First-principles data

| Compound | Space group | Case | Functional | Result | experiment |
|---|---|---|---|---|---|
| orthorhombic SnPtTe | #29 | - | DFT (r2SCAN) | formation energy -0.6 eV per atom | - |
| monoclinic sodium metaborate | #14 | - | r2SCAN, of the electrons alone, at long wavelengths | refractive index 1.466; birefringence 0.132 | NaBO2 (R-3c): refractive index = 1.57 (at 589 nm, middle principal value) |
| orthorhombic calcium tellurite | #62 | - | r2SCAN, without spin-orbit coupling | mean electron effective mass 1.49 electron masses | - |
| orthorhombic PdBaLi6 | #44 | non-spin-polarized | DFT (r2SCAN) | density 2.38 g/cm³; cohesive energy 2.06 eV/atom; states at Fermi level 0.379 per eV per atom | - |
| tetragonal potassium pentafluoroaluminate | #123 | - | r2SCAN+rVV10 | volume 16 Å³ per atom | volume = 16.45 Å³/atom (diffraction) |
| LaGaO3 | Pm-3m | - | hybrid DFT (HSE06) | formation energy -2.7 eV per atom | - |
| tetragonal WSeBr4 | #79 | - | r2SCAN+D4 | calculated Kane energy of the transition across the least direct gap 0.04 eV; calculated height of the onset of absorption above the band gap 0.08 eV | - |
| monoclinic potassium trimolybdate | #15 | - | hybrid DFT (HSE06) | calculated band gap 4.8 eV | - |
| KLuO2 | R-3m | gap: HSE06, wavelength: 589, thickness: 500 | r2SCAN with independent particles and HSE06's gap, where absorption reaches 1 per μm | photon energy at which absorption reaches 1 per μm 5.49 eV | - |
| monoclinic indium(III) selenide | #9 | - | r2SCAN+rVV10 | density-of-states mass of the electrons 0.15 mₑ; electron mass in the lightest direction 0.14 mₑ; electron mass in the heaviest direction 0.17 mₑ; electrons' distance to the next band at their edge 0.95 eV; density-of-states mass of the holes 1.28 mₑ; hole mass in the lightest direction 0.29 mₑ | In2Se3 (phase not stated): electron mass = 0.24 m_e |
| trigonal MnReTi | #164 | - | DFT (r2SCAN) | formation energy -0.2 eV per atom | - |
| rhombohedral NiHgF6 | #148 | temperature: 300 | self-consistent phonons (a learned potential corrected by PBEsol, on DFT's structure as the potential relaxed it when warm) | lowest static frequency in the superlattice at 300 K by SCPH in a potential corrected to PBEsol 24 cm⁻¹; static frequency of the softest mode that doubles the cell at 300 K by SCPH in a potential corrected to PBEsol 35 cm⁻¹; static frequency of the lowest optical mode at Γ at 300 K by SCPH in a potential corrected to PBEsol 98 cm⁻¹; anharmonicity σ at 300 K by SCPH as relaxed by a learned potential corrected to PBEsol 0.28; volume at 300 K by SCPH in a potential corrected to PBEsol 13.11 Å³ per atom; vibrational free energy at 300 K by SCPH in a potential corrected to PBEsol 10.9 meV per atom | - |
| beta2-ThNa2F6 | - | - | DFT (r2SCAN) | static dielectric constant 14 | - |
| tetragonal KBr2 | #139 | - | r2SCAN+rVV10, for the best-conducting or the mean polarisation | photon energy at which transitions between bands give an ε2 of 1 for the best-conducting or the mean polarisation 7.04 eV; energy of the lowest plasmon for the best-conducting or the mean polarisation 4.41 eV | - |
| cubic PtBiSe | #198 | - | r2SCAN, from the optical spectrum | plasma energy of the free electrons 3.42 eV | - |
| SbPoI | R3m | - | HSE06+D3 | formation energy -0.2 eV per atom | - |
| tetragonal AgKSe | #129 | - | r2SCAN, of the electrons alone, at long wavelengths | birefringence 0.252; refractive index 2.349 | - |
| rhombohedral Cd4KP3 | #166 | temperature: 300 | PET-OMAD, anharmonic (SCPH), static frequency at 300 K (on a structure that the potential relaxed and DFT didn't) | static frequency of the lowest optical mode at Γ at 300 K by SCPH in a learned potential 39 cm⁻¹ | - |
| monoclinic CuAg2BaTe3 | #12 | - | DFT (PBEsol) | calculated band gap 0.0 eV | - |
| orthorhombic CuSi4P3 | #25 | - | PBEsol, quasi-harmonic to first order | mean linear thermal expansion at 300 K by PBEsol 4.1 10⁻⁶/K; mean linear thermal expansion from 300 to 1000 K by PBEsol 5.2 10⁻⁶/K; mean Grüneisen parameter at 300 K by PBEsol 0.65; thermal pressure coefficient at 300 K by PBEsol 1.21 MPa/K | - |
| rhombohedral GaZnSrP2 | #166 | - | DFT (r2SCAN) | volume 21 Å³ per atom | - |
| orthorhombic AlMg2LiO4 | #65 | - | DFT (r2SCAN) | density 3.50 g/cm³; energy above competing phases 11 meV/atom; cohesive energy 5.45 eV/atom | - |
| rhombohedral AlLi3Ge | #160 | wavelength: 200, thickness: 10 | r2SCAN, from the optical spectrum | plasma energy of the free electrons 3.51 eV | - |
| orthorhombic PbSCNCl | #62 | - | hybrid DFT (HSE06) | calculated least direct gap 4.02 eV | - |
| rhombohedral Ni2CsSe3 | #166 | - | hybrid DFT (HSE06) | calculated least direct gap 1.07 eV | - |
| tetragonal Pt2Mg2Ba | #139 | wavelength: 633, thickness: 10 | PBE, from the optical spectrum | plasma energy of the free electrons 4.28 eV | - |
| hexagonal B4N3F3 | #189 | - | r2SCAN+rVV10 | formation energy -2.0 eV per atom | - |
| orthorhombic TaZrInN4 | #74 | - | DFT (r2SCAN) | calculated least direct gap 0.72 eV | - |
| RbNa2 | P4/nmm | - | vdW-DF3-opt2 | net magnetic moment 0.0 μB per atom | - |
| tetragonal PaBiO4 | #123 | - | DFT (r2SCAN) | net magnetic moment 0.0 μB per atom | - |
| orthorhombic CaSr2Ba3O6 | #25 | - | DFT (r2SCAN) | electronic permittivity by r2SCAN 3.71 | - |
| rhombohedral rubidium germanium chloride | #160 | - | DFT (PBEsol) | volume 29 Å³ per atom | RbGeCl3 (P21/m): volume = 30.86 Å³/atom (diffraction) |